DFT (PBE) predicts that Mg$_2$NbN$_3$ (magnesium niobium nitride) [C2/m, no. 12] has a magnetic moment of 0.00 μB/atom.
DFT (r2SCAN) gives Li$_2$Pd$_2$Sn intermetallic [R$\bar{3}$m, no. 166] a magnetic moment of 0.00 μB/atom.
DFT (PBE) gives Cs2SrAuBi [P4/nmm] a calculated E$_g$ (direct) of 0.81 eV.
DFT (r2SCAN) predicts that Mn$_2$Fe$_2$Si (manganese iron silicide) [P2$_1$2$_1$2$_1$, no. 19] (remark: the magnetic order is undecided) has a magnetic moment of 2.37 μB/atom.
DFT (r2SCAN) predicts that MnFeSn intermetallic [P4/nmm, no. 129] has a calculated VBM–CBM gap of 0.00 eV.
r²SCAN+U gives MnSeO3 [R-3] an average volume per atom of 14.5 Å³ per atom. Measurements on MnSeO3 (P21/c) find a volume of 14.76 Å³/atom (293 K, diffraction).
DFT (r2SCAN) gives Cd$_3$SeO$_6$ [R3, no. 146] a calculated VBM–CBM gap of 0.81 eV.
r²SCAN+rVV10 gives Ba$_2$YbCl$_6$ (barium ytterbium chloride) [P$\bar{3}$m1, no. 164] a density of 4.12 g/cm^3, a formation energy with respect to competing phases of 45 meV per atom and a cohesive energy (E$_{coh}$) of 4.49 eV per atom.
DFT (r2SCAN) gives NaHS [P3$_1$12, no. 151] a G of 6 GPa and a modulus of elasticity in tension of 17 GPa.
r²SCAN+U+rVV10 predicts that Rb$_2$MgCrCl$_6$ (rubidium magnesium chromium chloride) [I4/mmm, no. 139] has an average volume per atom of 24.9 Å³ per atom.
hybrid DFT (HSE06) gives Ba$_3$CuNiO$_5$ (barium copper nickel oxide) [Pmmn, no. 59] a HSE06 band gap of 2.71 eV.
DFT (r2SCAN) gives Hf4B2O [P-3m1] a bulk modulus B of 183 GPa.
HSE06+D3 gives RbBiTh$_2$S$_6$ (rubidium bismuth thorium sulfide) [C2/m, no. 12] a calculated VBM–CBM gap of 2.88 eV.
rev-vdW-DF2 gives BaGa$_2$Se$_4$ (barium gallium selenide) [I422, no. 97] a ΔE$_f$ of -1.08 eV per atom.
hybrid DFT (HSE06) predicts that NaTeO2Cl [P21/m] has a calculated VBM–CBM gap of 4.44 eV.
DFT (r2SCAN) gives Mn$_2$Pd$_3$As (manganese palladium arsenide) [P$\bar{3}$m1, no. 164] a calculated VBM–CBM gap of 0.00 eV.
HSEsol predicts that KLiCd3S4 [P3m1] has a magnetic moment of 0.00 μB/atom.
r²SCAN+rVV10 gives RbTaO$_3$ (rubidium tantalum oxide) [Pm$\bar{3}$m, no. 221] a ΔE$_f$ of -2.90 eV per atom.
PBEsol+DMFT at 600 K with a fixed double counting, paramagnetic gives LuVGe (lutetium vanadium germanide) [I4/mmm, no. 139] (double counting: fixed, kelvin: 600) a gap in the paramagnetic DMFT spectral function of 0.0 eV, an effective mass enhancement from dynamical mean-field theory of 1.8, an electronic specific heat coefficient γ per formula unit from dynamical mean-field theory of 18.1 mJ/(mol K²), a largest long-time local moment (z component, paramagnetic DMFT) of 1.1 μ_B and a highest DMFT-calculated instantaneous local moment along the quantization axis of 2.19 μ_B.
DFT (r2SCAN) gives LiDyS$_2$ (lithium dysprosium sulfide) [P6$_3$mc, no. 186] (remark: 4f moments left out) a magnetic moment of 0.00 μB/atom.
hybrid DFT (HSE06) gives Rb$_4$Na$_2$Pd$_3$H$_6$ (rubidium sodium palladium hydride) [C2/m, no. 12] a calculated E$_g$ (direct) of 1.01 eV.
DFT (r2SCAN) gives GdAlO$_3$ (gadolinium aluminum oxide) [R$\bar{3}$c, no. 167] a ΔE$_f$ of -3.57 eV per atom. In the lab, GdAlO3 (perovskite, Pnma) shows a formation enthalpy of -1785 kJ/mol, or -3.7001 eV/atom (298 K).
DFT (r2SCAN) gives Ca5Ge3 [I4/mcm] an average volume per atom of 27.4 Å³ per atom. In experiments on it, the volume is 27.69 Å³/atom (diffraction).
r²SCAN+U predicts that elpasolite VNaRb$_2$F$_6$ (remark: the magnetic order is undecided) has a maximum local moment m$_{max}$ of 1.54 μ_B, a μ$_{0M}$ of 0.15 T and an energy by which FM order is favored over the best competing order of 0.0 meV per magnetic atom.